{"formula": "SiGe₃", "sg": "P3m1", "xc": "PBEsol", "remark": "doubtful: the gap is so narrow that the bands may be crossed or inverted", "calculated band gap [eV]": 0.06}
{"formula": "GeCu₂O₄", "sg": "C2/c", "case": "-1.5% biaxial strain in the (110) plane, other dimensions held", "xc": "HSE06", "calculated band gap [eV]": 3.18}
{"formula": "In₂Al₄As₅Sb", "sg": "P3m1", "xc": "r2SCAN", "calculated band gap [eV]": 0.87}
{"formula": "As₂S₂Se", "sg": "R3m", "case": "on the lattice of Sb2S2Se", "xc": "HSE06+D3(BJ)", "calculated band gap [eV]": 0.64, "experimental value": "unstrained As2S2Se (amorphous): optical gap 1.79 eV (298 K, glass; edge at 15% transmission, 0.178 cm thick (absorption about 8 cm-1), optical transmission)"}
{"formula": "WMoS₄", "sg": "Pmmn", "xc": "HSE06+D3", "calculated band gap [eV]": 1.57, "experimental value": "WMoS4 (alloy, P63/mmc): band gap 1.4 eV (photoluminescence at ambient conditions)"}
{"formula": "Mn₂CoAl", "sg": "F-43m", "case": "+0.75% biaxial strain in the (110) plane", "xc": "HSE06", "calculated band gap [eV]": 0.00}
{"formula": "Ni₂P", "sg": "I4/mcm", "xc": "HSE06", "calculated band gap [eV]": 0.00, "experimental value": "Ni2P (P-62m): band gap 0 eV (metallic, no gap)"}
{"formula": "KBaAs", "sg": "F-43m", "xc": "HSE06", "calculated band gap [eV]": 1.54}